Computed values

Calculations on Ti2AlC MAX phase (space group No. 194) with DFT (r2SCAN) yield a rigidity modulus of 124 GPa and a Young's modulus E of 289 GPa. Experiment gives Ti2AlC (P63/mmc) a shear modulus of 118.8 GPa (300 K, resonant ultrasound spectroscopy) and a Young's modulus of 277 GPa (polycrystal, ultrasonic speeds of sound). Calculations on MnReF6 (space group No. 148) with r2SCAN+rVV10 yield a rigidity modulus of 21 GPa and a Young's modulus E of 52 GPa. Calculations on La2Rh2Au (space group No. 127) with DFT (r2SCAN) yield a rigidity modulus of 21 GPa and a Young's modulus E of 59 GPa. Calculations on PbNbSe2 (space group No. 194) with r2SCAN+rVV10 yield a rigidity modulus of 23 GPa and a Young's modulus E of 63 GPa. With r2SCAN+rVV10, we obtain for La5SnSe4 (space group No. 87) a rigidity modulus of 36 GPa and a Young's modulus E of 92 GPa. With DFT (r2SCAN), we obtain for rhombohedral Th2Fe7 a rigidity modulus of 52 GPa and a Young's modulus E of 136 GPa. Calculations on Bi13O20 (space group No. 197) with r2SCAN+rVV10 yield a rigidity modulus of 35 GPa and a Young's modulus E of 88 GPa. Calculations on 2H-WS2 (space group P63/mmc) with DFT (r2SCAN) yield a rigidity modulus of 32 GPa and a Young's modulus E of 77 GPa. Experimentally, WS2 (P63/mmc) has a Young's modulus of 302.4 GPa (monolayer). With DFT (r2SCAN), we obtain for Ni7RhGe8 (space group No. 2) a rigidity modulus of 70 GPa and a Young's modulus E of 183 GPa. With DFT (r2SCAN), we obtain for Ca2Al3Si (space group No. 191) a rigidity modulus of 38 GPa and a Young's modulus E of 91 GPa. With r2SCAN+rVV10, we obtain for Pd8IrSe15 (space group P1) a rigidity modulus of 27 GPa and a Young's modulus E of 74 GPa. Calculations on BaCa2I6 (space group No. 162) with DFT (r2SCAN) yield a rigidity modulus of 6 GPa and a Young's modulus E of 17 GPa. Calculations on K2TiS3 (space group No. 15) with r2SCAN+rVV10 yield a rigidity modulus of 12.6 GPa and a Young's modulus E of 33.2 GPa. Calculations on LaMgAg4 (space group No. 65) with DFT (r2SCAN) yield a rigidity modulus of 28 GPa and a Young's modulus E of 74 GPa. Calculations on HfMo2Al4 (space group No. 139) with DFT (r2SCAN) yield a rigidity modulus of 89 GPa and a Young's modulus E of 224 GPa. Calculations on CdZnTe2 (space group No. 12) with DFT (r2SCAN) yield a rigidity modulus of 18 GPa and a Young's modulus E of 46 GPa.